{"compound": "YAu4Sn", "space_group": "#191", "method": "PBEsol", "computed band gap [eV]": 0.00}
{"compound": "ScTaO4", "space_group": "#15", "system": "(001) biaxial strain, ε = -2.4%", "method": "PBEsol", "volume [Å³/atom]": 10.6}
{"compound": "CdHg4SeTe4", "space_group": "#160", "system": "(11-20) biaxial strain, ε = +4.5%", "method": "SOGGA11", "energy relative to the unstrained cell [meV/atom]": 11.56, "mean in-plane stress, positive in tension [GPa]": 1.143}
{"compound": "ZrMoS4", "space_group": "#6", "method": "GFN1-xTB (tight binding)", "remark": "doubtful: it relaxed to a cell whose proportions differ from the given one's by over 8%", "volume [Å³/atom]": 19.4}
{"compound": "rock-salt MgTe", "system": "under an applied pressure of 2 GPa", "observed": "MgTe (P63mc) at ambient pressure: volume = 32.42 Å³/atom (diffraction)", "method": "SCAN", "volume [Å³/atom]": 25.3}
{"compound": "Mg2SSe", "space_group": "#122", "system": "(001) biaxial strain, ε = -2%", "method": "PBEsol", "energy relative to the unstrained cell [meV/atom]": 2.878, "mean in-plane stress, positive in tension [GPa]": -0.968}
{"compound": "InAl2NP2", "space_group": "Cm", "method": "HISS", "volume [Å³/atom]": 17.7}
{"compound": "TaWMo2", "space_group": "#12", "method": "optB88-vdW", "density of states within about 0.2 eV of the Fermi level [states/eV per atom]": 0.428, "mean Fermi velocity [10⁵ m/s]": 7.497}
{"compound": "AuFeO2", "space_group": "R-3m", "method": "BEEF-vdW", "net moment [μB/atom]": 1.20}
{"compound": "MnFeB2", "space_group": "#38", "system": "+4.5% (001) biaxial strain, out-of-plane dimension fixed", "method": "HSE06", "computed band gap [eV]": 0.00}
{"compound": "SrZn3Ga", "space_group": "#107", "method": "r2SCAN+SOC", "remark": "doubtful: it includes the strain energy of another functional's geometry", "energy of formation [eV/atom]": -0.33}
{"compound": "Na2LiRhCl6", "space_group": "#146", "method": "optB88-vdW", "remark": "doubtful", "hole mass (harmonic mean over directions) [m_e]": 3.850}